Computed values

tetragonal Bi2ScAlO6 in P4/mmm by PBEsol => electron effective mass m* 0.16 m₀
double perovskite strontium magnesium tungstate in I4/m, -1% biaxial strain in the (001) plane by PET-OMat-S (machine-learned potential) (remark: without LO-TO splitting) => highest-frequency Γ mode without LO–TO splitting 818 cm⁻¹ [observed: unstrained Sr2MgWO6 (I4/m): highest zone-centre phonon 857 cm⁻¹ (powder, Raman)]
tetragonal CrMoO6 in P4/mmm by PET-OMAD-S (machine-learned potential) => bulk modulus K 210 GPa
cubic BiScO3 (bismuth scandium oxide) in Pm-3m by SevenNet-l3i5+D3(BJ) (machine-learned potential) => volume 13.2 A^3/atom [observed: BiScO3 (C2): volume 13.73 Å³/atom (diffraction)]
GaS (gallium monosulfide), ultrathin sheet, +1% uniaxial strain in its plane, at right angles to a shortest lattice vector by HSE06@PBE => ionization energy 6.77 eV
orthorhombic PbZrO3 (lead zirconium oxide) in Amm2 by HSE06 => calculated direct gap E_g,dir 3.991 eV
rhombohedral Bi2Te2S in R-3m, +1.6% biaxial strain in the (0001) plane by CHGNet 0.3.0+D3(BJ) (machine-learned potential) => elastic strain energy 1.174 meV per atom, mean biaxial stress (tension positive) 0.383 GPa
trigonal Ga5Al3P3As5 in P3m1 by LDA => cell parameter a 3.910 Å, c lattice constant 25.77 Å, D_calc 4.367 g/cm³, ⟨d_NN⟩ 2.389 Å
monoclinic Ga2Al2N3Sb in Pm by PBEsol => D_calc 5.160 g/cm³, ⟨d_NN⟩ 2.010 Å, cell parameter a 5.750 Å, unit-cell parameter b 3.271 Å, c lattice constant 6.112 Å, interaxial angle β in the conventional cell 90.14 deg
L10 iron platinum in P4/mmm, +1.6% biaxial strain in the (001) plane by r²SCAN => magnetic moment per atom 1.80 μB/atom [observed: unstrained FePt (P4/mmm): net moment 1.7 μB/atom]
cubic FeO (ferrous oxide) in Fm-3m, +1% biaxial strain in the (001) plane by SevenNet-0 (machine-learned potential) => elastic strain energy -0.504 meV per atom, mean biaxial stress (tension positive) -0.739 GPa
monoclinic Al8C3Sn3 in C2/m, at 7.5 GPa by PBEsol => volume 16.0 A^3/atom
hexagonal Ti3Co3GeSi2 in P-6, -2.4% uniaxial strain along [1-100] by PET-OMat-S (machine-learned potential) => volume 13.1 A^3/atom
RbCuMnS2 in I-4m2, +1% biaxial strain in the (100) plane, other dimensions held by PBEsol => magnetic moment per atom 0.00 μB/atom
alpha-cristobalite SiO2 in P41212, +2% uniaxial strain along [110], other dimensions held by PBEsol => harmonic mean of the directional hole effective masses 1.691 m₀, elastic strain energy 0.665 meV per atom, σ (uniaxial, tension positive) 1.100 GPa
cubic Al2PdAu in Fm-3m, on the lattice of Li2PdAu by r2SCAN+rVV10 => Poisson's ratio ν_H in the Hill approximation 0.384